Simulation summary

[DFT (LDA)] K2S (space group Fm-3m): minimum optical phonon frequency ω_min at the Γ point (imaginary modes negative) = 135.4 1/cm, relative permittivity εr (electronic contribution, averaged over directions) = 3.243
[PET-OMat-S (machine-learned potential)] V4CN3 (space group Pm-3m, cubic), -3.6% uniaxial strain along [001]: V/N = 8.7 A^3/atom
[MACE-MPA-0 (machine-learned potential)] Lu2ScAlO6 (space group R-3, rhombohedral), R-3 order with 64% unlike pairs: V/N = 11.8 A^3/atom
[revPBE] MgSnP2 (space group P3m1, trigonal) (remark: doubtful): elastic constant C44 = 17.57 GPa, polycrystalline Poisson's ratio ν (Hill average) = 0.306, longitudinal sound velocity vl (polycrystalline) = 4.880 km s⁻¹, polycrystalline transverse sound velocity = 2.578 km s⁻¹, ΘD (elastic) = 287.2 K
[PBE+SOC] TiVMoN3 (space group P3m1, trigonal), at 6 GPa: calculated band gap Eg = 0.00 eV
[DFT (PBE)] aurous sulfate, two-dimensional structure (remark: doubtful): lattice constant a = 5.209 angstrom
[AM05] B2 TiRu: V/N = 14.1 A^3/atom [measured: volume 14.42 Å³/atom (diffraction)]
[PW91] anti-CdI2-type ditantalum carbide: V/N = 14.0 A^3/atom [measured: volume 13.77 Å³/atom (293 K, diffraction)]
[DFT (PBE)] ScAgO2 (space group R3m, rhombohedral): V/N = 13.5 A^3/atom
[DFT (LDA)] NaAgTe (space group P4/nmm): elastic constant C13 = 28.32 GPa, elastic constant C33 = 54.70 GPa, elastic constant C44 = 10.05 GPa, polycrystalline Poisson's ratio ν (Hill average) = 0.338, longitudinal sound velocity vl (polycrystalline) = 3.070 km s⁻¹, polycrystalline transverse sound velocity = 1.519 km s⁻¹
[rev-vdW-DF2] SnSc2Te4 (space group R-3m, rhombohedral), on the lattice of GeSc2Te4 (remark: doubtful: the gap is so narrow that the bands may be inverted): directionally averaged hole effective mass (harmonic mean) = 0.655 m₀
[DFT (PBEsol)] copper(II) oxide (space group P63mc, hexagonal): ΘD (elastic) = 276.7 K [measured: CuO (C2/c): Debye temperature 390 K (calorimetric, low-temperature heat capacity)]
[DFT (PBEsol)] iron monoboride (space group Pnma, orthorhombic), -1% biaxial strain in the (001) plane: lattice constant a = 5.262 angstrom, unit-cell edge length b = 2.911 angstrom, cell parameter along the c axis = 3.991 angstrom, density = 7.241 g/cc, average nearest-neighbour interatomic distance = 1.942 angstrom, shortest B–neighbor distance in the first coordination shell = 1.785 angstrom [measured: FeB (Pnma): a = 5.493 Å (polycrystal, XRD, on the paper's own axes); unstrained FeB (Pnma): density 6.71 g/cm³ (X-ray density)]
[PET-OMat-S (machine-learned potential)] Al3Sb2P (space group I-4m2, tetragonal): formation energy from the elements = -0.25 eV per atom
[MACE-MPA-0 (machine-learned potential)] RuCo6Ni (space group Pm, monoclinic): V/N = 11.4 A^3/atom
[DFT (PBE)] EuMg2Sb2 (space group P-3m1, trigonal), on the lattice of CaMg2Sb2: net magnetization = 1.40 μB/atom [measured: unstrained EuMg2Sb2 (trigonal CaAl2Si2-type, P-3m1): saturation moment per atom 1.4 μB (single crystal, in a saturating field, 1.8 K, isothermal magnetization up to 5.5 T)]
[PET-OMAD-S (machine-learned potential)] PtNiSi2 (space group Pmc21), +1.5% shear strain between [100] and [010]: E_strain = 0.924 meV per atom, shear stress = 1.495 GPa
[PET-OMat-S (machine-learned potential)] CoRu3Si8 (space group R-3m, rhombohedral): V/N = 14.7 A^3/atom
[PET-OMAD-S (machine-learned potential)] TiMoN (space group P21/c, monoclinic): compression modulus = 214 GPa
[PBE+D3(BJ)] MoVS2Se2 (space group P3m1, trigonal), +1.5% biaxial strain in the (0001) plane: V/N = 18.5 A^3/atom
[DFT (PBE)] K2VPO6 (space group Fm-3m, cubic), at 9 GPa (remark: doubtful): relative permittivity εr (electronic contribution, averaged over directions) = 9.705, n∞ (orientational average) = 3.115
[PET-MAD-S 1.6 (machine-learned potential)] Ge3N4 (space group I-43d): V/N = 11.2 A^3/atom
[DFT (PBE)] Mg2Zn5S6Se (space group R3m, rhombohedral): CBM effective mass = 0.18 m₀
[DFT (PBEsol)] Pb2SnTiO6 (space group R3m, rhombohedral): CBM effective mass = 0.85 m₀
[PET-OMat-S (machine-learned potential)] RbFeMo2O8 (space group P-3m1), -1.5% uniaxial strain along [1-100] (remark: doubtful: it relaxed to a cell whose proportions differ from the given one's by over 8%): V/N = 18.4 A^3/atom
[LAK] β-tridymite silicon dioxide (space group P63/mmc, hexagonal), +1.2% uniaxial strain along [11-20] (remark: doubtful): directionally averaged hole effective mass (harmonic mean) = 1.669 m₀
[DFT (PBEsol)] Zr5C2N3 (space group R-3m), -1.5% biaxial strain in the (0001) plane: density of electronic states g(E) within roughly 0.2 eV on either side of the Fermi level = 0.256 states/eV per atom
[DFT (PBEsol)] B1 lead(II) selenide: density = 8.362 g/cc, average nearest-neighbour interatomic distance = 3.051 angstrom, lattice constant a = 6.103 angstrom, ⟨d⟩ from the Se site to its 6 NNs = 3.051 angstrom [measured: density 8.1 g/cm³ (clausthalite, 288 K), a = 6.12 Å (cF8)]
[DFT (LDA)] LaTi3Si4 (space group Pm, monoclinic), -2.4% biaxial strain in the (010) plane: density of electronic states g(E) within roughly 0.2 eV on either side of the Fermi level = 0.580 states/eV per atom, E_strain = 13.01 meV per atom, direction-averaged in-plane stress σip (positive for tension) = -5.139 GPa
[DFT (PBEsol)] Pd3Sn2Sb2 (space group Cm, monoclinic), on the lattice of Ni3Sn2Sb2: density of electronic states g(E) within roughly 0.2 eV on either side of the Fermi level = 0.307 states/eV per atom
[DFT (PBE)] Na2Bi2S3Te (space group Cm, monoclinic), +1.6% uniaxial strain along [100]: V/N = 26.9 A^3/atom
[DFT (PBEsol)] Mg3Cd4SeTe6 (space group Cm, monoclinic), +2% biaxial strain in the (001) plane, other dimensions held: average nearest-neighbour interatomic distance = 2.770 angstrom, shortest Cd–neighbor distance in the first coordination shell = 2.682 angstrom, maximum first-shell Cd–neighbour separation r_max = 2.844 angstrom